Calculated properties

[LDA] CuCrS2 (copper chromium disulfide) (space group No. 160), (11-20)-oriented surface, thickness t = 5.2 Å: work function = 5.11 eV
[rSCAN] Li4NH (lithium nitride hydride) (space group No. 88), (001)-oriented surface, thickness t = 9.8 Å: ionisation energy = 2.52 eV
[LDA] WMo (space group No. 74), (001)-oriented surface, thickness t = 8.9 Å (remark: doubtful: it includes the strain energy of another functional's geometry): surface formation energy = 3.43 J/m^2
[WC] ScSb3Te6, 2D sheet: calculated E_gap = 0.75 eV
[PBE] thortveitite-type cadmium pyrovanadate, (110)-oriented surface, thickness t = 5.4 Å: ionisation energy = 7.28 eV
[LDA] In4N3BrCl2 (space group Cm) (remark: doubtful: it includes the strain energy of another functional's geometry): E_f = -0.30 eV atom⁻¹
[LDA] orthorhombic Ag3Sn, (100)-oriented surface, thickness t = 7.2 Å: surface formation energy = 0.91 J/m^2
[r2SCAN+rVV10] PdTiMoS6 (space group No. 8), 2D sheet, 2-layer-thick film (remark: doubtful): work function = 5.81 eV
[PBEsol] RuCuAl4 (space group No. 97), (100)-oriented surface, thickness t = 5.9 Å: work function = 4.13 eV
[PBE] InAl2NP2 (space group No. 156), (11-20)-oriented surface, thickness t = 5.6 Å: ionisation energy = 5.12 eV
[r2SCAN+D3(BJ)-ATM] Mg6GaAl3O12 (space group No. 8): calculated E_gap = 3.94 eV
[PBEsol] HfTaC2 (space group No. 123), (110)-oriented surface, thickness t = 6.8 Å: surface formation energy = 1.80 J/m^2
[PBE] MoSi2-type Ti2Zn: unit cell dimension a = 3.007 Å, lattice constant c = 10.83 Å, density = 5.465 g/cc, average distance from each atom to its closest neighbor = 2.774 Å, shortest nearest-neighbor distance = 2.774 Å; vs experimental value: a = 3.04, c = 10.7 Å (MoSi2 type)
[PBEsol+D3(BJ)] Li2Ga (space group No. 63): V/N = 14.2 Å^3/atom; vs experimental value: volume 15.83 Å³/atom (diffraction)
[LDA] LiNi2Sn (space group No. 225), (110)-oriented surface, thickness t = 6.4 Å: work function = 4.38 eV
[PBEsol] chalcopyrite lithium indium ditelluride (space group No. 122), (110)-oriented surface, thickness t = 4.6 Å: ionisation energy = 5.54 eV